A sheet of Bi4S3Te3 (C2/m) (2 layers) was studied in MACE-MPA-0+D3(BJ) (machine-learned potential), where its cleaving energy equals 0.36 J/m².
Within PBE+D3(BJ), SrO10 (P4/mcc) is found to have a near-Fermi-level density of states (DOS, window half-width ≈ 0.4 eV) of 0.568 states/eV per atom.
Within PBE, the (110) surface of MnSb₄ (manganese antimonide) (No. 12) (3.9 Å film) is found to have a calculated VBM–CBM gap of 0.00 eV.
Within MACE-MPA-0 (machine-learned potential), titanium orthosilicate (No. 12) is found to have an E_f of -2.91 eV atom⁻¹.
The In(Cd) defect in Cu₂CdSiSe₄ (No. 82) (1 in 4) was studied in SevenNet-l3i5+D3(BJ) (machine-learned potential), where its ΔE_sub equals 0.18 eV.
Within rVV10, ThSe3 (P21/m) is found to have a compression modulus of 33 GPa.
Within PBE, ferroelectric lithium tantalate is found to have a c44 of 85.78 GPa, a Γ-point frequency of the computational cell's topmost phonon branch of 885.5 cm-1, a Poisson's ratio (Voigt–Reuss–Hill average) of 0.220, a vL (polycrystal) of 5.709 km/s, a vt (polycrystal) of 3.421 km/s and a Debye temperature derived from elastic moduli of 509.1 K. As measured, it has a C44 of 94 GPa (trigonal, single crystal, constant electric field), a Poisson's ratio of 0.207 (trigonal, 298 K, Hill average of single-crystal elastic constants), a longitudinal speed of sound of 6.19 km/s (acoustic velocity for backward Brillouin scattering), a transverse speed of sound of 3.6 km/s and a Debye temperature of 452 K (single crystal, diffraction).
the Ti-Mn-Os compound Ti₂MnOs (No. 225) was studied in RPBE (remark: doubtful), where its spin polarization ratio near the Fermi energy equals -49.54 % and its maximum spin magnetic moment on a single atom equals 0.974 Bohr magnetons.
ordered Cd₀.₂₅Hg₀.₅Zn₀.₂₅S₀.₅Se₀.₅ (No. 25) was studied in r2SCAN, where its a-axis length equals 4.147 Å, its b-axis length equals 8.407 Å, its unit cell dimension c equals 5.925 Å, its crystal density equals 6.440 g/cm³, its mean nearest-neighbour distance equals 2.491 Å and its average distance between Cd and its 4 nearest neighbours equals 2.593 Å.
The (11-20) surface of Ni4InSb (P-6m2) (8.4 Å film) was studied in LDA, where its near-Fermi-level density of states (DOS, window half-width ≈ 0.2 eV) equals 0.700 states/eV per atom.
Within PBE+D3(BJ), a two-dimensional crystal of zinc selenide (No. 129) (1 layer) is found to have a calculated direct band gap of 2.332 eV. In experiments on bulk ZnSe (F-43m), the band gap is 2.6 eV (0 K).
Within PBE, orthorhombic palladium monosilicide(100) surface (11.1 Å film) is found to have a work function Φ of 4.80 eV.
InAlO₃ (indium aluminum oxide) (No. 8) was studied in PBEsol, where its average distance between In and its 4 nearest neighbours equals 2.117 Å.
Within rev-vdW-DF2, a two-dimensional crystal of ordered GeSe₀.₅S₀.₅ (No. 26) (2 layers) is found to have a calculated VBM–CBM gap of 1.12 eV. Experimentally, bulk GeSe0.5S0.5 (alloy, Pnma) has a band gap of 1.28 eV (optical absorption).
The Ti(Sc) defect (site 1 of 2) in ordered Sc₀.₆In₀.₄N (No. 12) (16.7% Ti) was studied in PBE (remark: doubtful: the moment doesn't fit the electron count, so bands are partly filled on this k-mesh), where its total spin moment per cell equals 0.541 Bohr magnetons and its maximum spin magnetic moment on a single atom equals 0.325 Bohr magnetons.
ReSTe(001) surface (No. 216) (5.0 Å film) was studied in PBE (remark: doubtful: it includes the strain energy of another functional's geometry), where its surface energy per unit area equals 0.56 J/m².
Within LDA, MoPt2-type VNi₂ (remark: doubtful: it includes the strain energy of another functional's geometry) is found to have an E_f of -0.27 eV atom⁻¹.
NaLi₄ReO₆ (sodium lithium rhenium oxide) (No. 5) was studied in SevenNet-0 (machine-learned potential), where its E_f equals -1.92 eV atom⁻¹.
The neutral Ga(In) defect (site 2 of 3) in In₃Ga₄As₇ (indium gallium arsenide) (No. 8) (42-atom cell, from the pure elements) was studied in PBEsol (remark: doubtful: it includes the strain energy of another functional's geometry), where its ΔEf equals -0.20 eV.
A (110) film of Sn (about 12 Å thick, with Ge for the outermost Sn) was studied in PBEsol, where its mean nearest-neighbour distance equals 2.866 Å, its thickness t measured between outermost atomic centres equals 9.890 Å and its separation between a replacement atom and the closest atom in the rest of the thin film equals 2.778 Å.
PdPt₃Hg₂Te₆ (palladium platinum mercury telluride) (No. 164) was studied in r2SCAN, where its volume per atom equals 25.3 Å³/atom.
Hg₂ZnSSe₂ (No. 8) was studied in SevenNet-l3i5 (machine-learned potential), where its volume per atom equals 27.0 Å³/atom.
Within PBE, LaLu₃O₄Cl₄ (No. 107) is found to have a one-third of the trace of the high-frequency dielectric tensor of 3.866, a mean long-wavelength refractive index of 1.966 and a refractive index difference ne − no of -0.182.
B-tantalum pentoxide was studied in r2SCAN+rVV10, where its calculated largest Eg near the Fermi energy equals 3.598 eV and its calculated E_gap (HOMO-LUMO) equals 3.598 eV. Experiment gives Ta2O5 (phase not stated) a band gap of 4.1 eV (approximate value).